With HISS+SOC, we obtain for MgCdSi2P4 [I-4] a calculated band gap of 2.39 eV. With HLE16, we obtain for Hg2ZnSSe2 [Imm2, #44] (using the Cd2ZnSSe2 cell parameters) a calculated band gap of 0.82 eV. With WC, we obtain for Ta2Nb2AsN3 [Pmm2, #25] (ε_biax = +1.6% in the (001) plane) (remark: doubtful: the gap is so narrow that the bands may be crossed or inverted) a calculated band gap of 0.08 eV. With HISS, we obtain for Mg2PtAg [Pmmm, #47] a calculated band gap of 0.00 eV. With HSE06 hybrid DFT, we obtain for MnCdTe2 [P-4m2, #115] a calculated band gap of 1.60 eV. In the lab, MnCdTe2 (alloy, F-43m) shows a band gap of 2.2 eV (293 K, optical absorption edge). With PBE0, we obtain for monoclinic hafnium oxide [P21/c, #14] (-3.6% uniaxial deformation along [100]) a calculated band gap of 6.48 eV. As measured, unstrained HfO2 (monoclinic, P21/c) has a band gap of 5.7 eV. Calculations on NaYSSe [R3m, #160] with revPBE0 yield a calculated band gap of 3.65 eV. Calculations on ZrAgGa [Amm2, #38] with HSE12s yield a calculated band gap of 0.00 eV. Calculations on Hf2InN [P63/mmc, #194] with r2SCAN+rVV10 yield a calculated band gap of 0.00 eV. With AK13, we obtain for ordered In0.6Ga0.4As [I-4m2, #119] (using the In3Ga2P5 cell parameters) a calculated band gap of 1.37 eV. With rSCAN, we obtain for NaAlAsH [P63mc, #186] (at a pressure of 3 GPa) a calculated band gap of 2.39 eV. With GW (G0W0 from r2SCAN), we obtain for ordered In0.25Al0.75P0.5As0.5 [Pmm2, #25] (using the GaAl3P2As2 cell parameters) a calculated band gap of 1.99 eV.